Hf2WSiO8 (space group I-4m2) | PET-OMat-S (machine-learned potential) (remark: without LO-TO splitting) | highest Γ-point phonon frequency: 916 1/cm
cubic boron arsenide (space group F-43m), -2.4% biaxial strain in the (001) plane, other dimensions held | GGA-PBEsol (remark: without LO-TO splitting) | highest Γ-point phonon frequency: 730 1/cm [expt.: unstrained BAs (zinc blende, F-43m): highest zone-centre phonon 698 cm⁻¹ (single crystal, 294 K, Raman spectroscopy)]
hcp copper, -1.2% biaxial strain in the (11-20) plane | ADP (force field) (remark: without LO-TO splitting) | highest Γ-point phonon frequency: 276 1/cm
BaZrO2Se (space group P4/mmm), at 2.5 GPa | PET-MAD-S 1.6 (machine-learned potential) (remark: without LO-TO splitting) | highest Γ-point phonon frequency: 358 1/cm
PbHgSe2, nanosheet, +0.75% biaxial strain in its plane | PET-MAD-S 1.6 (machine-learned potential) (remark: without LO-TO splitting) | highest Γ-point phonon frequency: 172 1/cm
AgFeC2O6 (space group R-3), -2% uniaxial strain along [0001] | GGA-PBE (remark: not the ground state; without LO-TO splitting) | highest Γ-point phonon frequency: 1325 1/cm
3C-SiC (space group F-43m), -1% biaxial strain in the (111) plane | GGA-PBEsol (remark: without LO-TO splitting) | highest Γ-point phonon frequency: 807 1/cm [expt.: unstrained SiC (3C (zinc blende), F-43m): highest zone-centre phonon 797.5 cm⁻¹ (292 K, FTIR reflectance)]
LiAgCu (space group Imma) | SevenNet-0 (machine-learned potential) (remark: without LO-TO splitting) | highest Γ-point phonon frequency: 297 1/cm
SnGeSe4 (space group P-3m1) | PBE+D3(BJ) (remark: without LO-TO splitting) | highest Γ-point phonon frequency: 271 1/cm
Be3Mn (space group Pm-3m) | r2SCAN meta-GGA (remark: without LO-TO splitting) | highest Γ-point phonon frequency: 587 1/cm
titanium orthosilicate (space group F-43m), +3.6% shear strain between [110] and [001] | GGA-PBE (remark: without LO-TO splitting) | highest Γ-point phonon frequency: 1053 1/cm
BaAlGa (space group P-6m2) | PET-MAD-S 1.6 (machine-learned potential) (remark: without LO-TO splitting) | highest Γ-point phonon frequency: 263 1/cm
stannite-type CuZn2InSe4 | GGA-PBE (remark: without LO-TO splitting) | highest Γ-point phonon frequency: 207 1/cm
Pb7Sn (space group P3m1) | GGA-PBEsol (remark: without LO-TO splitting) | highest Γ-point phonon frequency: 138 1/cm
Ba2SnPbO6 (space group Fm-3m) | r2SCAN meta-GGA (remark: without LO-TO splitting) | highest Γ-point phonon frequency: 719 1/cm
carbon dioxide (space group P6222) | PET-MAD-S 1.6+D3(BJ) (machine-learned potential) (remark: without LO-TO splitting) | highest Γ-point phonon frequency: 1299 1/cm [expt.: CO2 (alpha-CO2 (cubic), Pa-3): highest zone-centre phonon 2344 cm⁻¹ (film, 65 K, infrared transmission spectroscopy)]